Simulation summary

HfPtS4 (space group P2/m) by PBE0@PBE → calculated band gap 1.85 eV
AuCu3-type lanthanum tristannide by MACE-MPA-0 (machine-learned potential) → formation energy -0.59 eV/atom [experimental value: formation enthalpy -243 kJ/mol (give or take 0.021, by direct calorimetry)]